Computed values

Task: estimate the r²SCAN result for SrLu11Ir12 (P4/mmm).
Answer: γ (most stable face and termination) 0.44 J/m² and work function of the most stable termination of the lowest-energy surface 3.29 eV

Task: estimate the r²SCAN result for the neutral Vac$_{N}$ defect in Ni$_2$Th$_2$CmN$_5$ (Immm).
Answer: change in total cell magnetization due to one vacancy -1.22 μB

Task: estimate the LDA result for Zn$_2$GaSe$_3$Cl (P1).
Answer: magnetic moment per atom 0.00 Bohr magnetons per atom

Q: What does HSE06 give for NaCuNb2O6 (C2/m)?
A: The theoretical electronic band gap is 2.90 eV.

Task: estimate the r2SCAN, with faces that PET-OMat relaxed and DFT didn't result for layered perovskite K$_2$ZnF$_4$.
Answer: E$_f$ of a 5 nm particle (ML-relaxed slabs, no DFT relaxation) -2.838 eV per atom

Q: What does r²SCAN give for BaCaSi (Pnma)?
A: The theoretical electronic band gap is 0.44 eV.

Task: estimate the PBE result for MgZn$_2$CdSe$_4$ on +0%-strained GaInPSb (cation first) (remark: positive if it keeps its carrier in the second material).
Answer: VB offset 1.43 eV and conduction-band offset ΔE$_c$ -0.0203 eV

Task: estimate the PBE result for the (0001) surface plane of CeZr$_2$Mo$_6$ (P$\bar{3}$m1).
Answer: surface energy 1.77 J/m²

Q: What does r²SCAN give for AgTa$_3$O$_8$ (C2/c)?
A: The theoretical electronic band gap is 2.54 eV.

Q: What does r²SCAN give for LiAg$_2$VO$_4$ (Pmn2$_1$)?
A: The magnetic moment per atom is 0.00 Bohr magnetons per atom.

Q: What does r2SCAN+rVV10 give for NaBaHTe (P$\bar{6}$m2)?
A: The ΔH$_f$ is -1.17 eV per atom.

Q: What does r²SCAN give for ZnSc2Ga2O7 (R3m)?
A: The average volume per atom is 11.2 Å^3/atom.

Q: What does r2SCAN+rVV10 give for triclinic Cl13 Li4 Pb2 Rb1 (P1, #1)?
A: The ΔH$_f$ is -1.54 eV per atom.

Task: estimate the r2SCAN result for GaAs, doped with 10^19.5 cm⁻³ Zn, grown at 750 °C with anion share 0.6 and 10^−1 bar of hydrogen, annealed at 400 °C.
Answer: log10 hole carrier concentration (cm-3) 19.50 and dopant supersaturation -0.530 eV

Task: estimate the PBE result for Ba$_2$BiSb$_2$ (Immm).
Answer: ΔH$_f$ -0.86 eV per atom

Task: estimate the HSE (25% exact exchange in Si, 33% in Ge) defect energies with mass action result for Si with 14% Ge, doped with 10^19.5 cm⁻³ Ga, grown at 800 °C.
Answer: log10 hole carrier concentration (cm-3) 19.50 and dopant supersaturation -0.00290 eV

Task: estimate the HSE06 result for Cs$_2$KAlO$_3$ (C2/m).
Answer: theoretical smallest direct gap 4.40 eV

Task: estimate the r2SCAN+rVV10 result for KSc$_2$F$_7$ (C2/m).
Answer: self-trapped hole (STH) binding energy 1.98 eV and depth of the in-gap state of the self-trapped hole 4.58 eV

Task: estimate the HSE06 result for PbVO$_3$Cl (Pca2$_1$).
Answer: theoretical electronic band gap 2.73 eV
As measured, PbVO3Cl (Pnma) has a band gap of 2.25 eV (powder, diffuse reflectance).

Task: estimate the r²SCAN result for SrZnF4 (Cmc21).
Answer: average volume per atom 13.7 Å^3/atom
When SrZnF4 (I41/a) is measured, the volume is 14.42 Å³/atom (diffraction).

Q: What does PBE give for beta-ZrSi (Cmcm)?
A: The ΔH$_f$ is -0.95 eV per atom.
Measurements on ZrSi (phase not stated) find a formation enthalpy of -149.5 kJ/mol.

Q: What does r²SCAN give for Ba(BrO$_3$)$_2$·H$_2$O (C2/c)?
A: The magnetic moment per atom is 0.00 Bohr magnetons per atom.

Task: estimate the r²SCAN result for the (013) surface plane of Ba$_2$AuGa (Amm2).
Answer: surface energy 0.54 J/m²

Task: estimate the r²SCAN result for La3InO6 (R-3).
Answer: theoretical smallest direct gap 4.05 eV

Q: What does r2SCAN+rVV10 give for LiPb$_2$F$_5$ (Cmc2$_1$)?
A: The magnetic moment per atom is 0.00 Bohr magnetons per atom.

Q: What does a fit to the RPA's screening (on r2SCAN's bands) give for double perovskite Cs$_2$NaBiCl$_6$?
A: The screening parameter μ is 1.21 Å⁻¹.

Q: What does r²SCAN give for V$_2$Si (I422)?
A: The average volume per atom is 13.3 Å^3/atom.

Task: estimate the r2SCAN+D4 result for TiNF (I4$_1$md).
Answer: average volume per atom 12.3 Å^3/atom

Task: estimate the r2SCAN, against HSE06's band edges result for the H$_{i}$ defect in LaCuSe$_2$ (P2$_1$/c).
Answer: donor ionization energy ΔE$_D$ from the conduction band edge 1.04 eV, H$_i$ acceptor level above the VBM 0.74 eV and depth of the deepest CTL from the closest band edge 0.74 eV

Q: What does r2SCAN+rVV10 give for La$_2$Ni$_2$I (P6$_3$/mmc)?
A: The magnetic moment per atom is 0.00 Bohr magnetons per atom.

Task: estimate the r2SCAN+rVV10 result for CoCl$_2$ (P$\bar{3}$m1).
Answer: theoretical electronic band gap 1.52 eV
In the lab, CoCl2 (R-3m) shows an optical gap of 3.35 eV (single crystal, charge-transfer absorption edge).

Task: estimate the PBEsol result for Si: silicon with 1 B added and 3 Si removed, structure 01b5e6.
Answer: net change in energy since the start -2.19 eV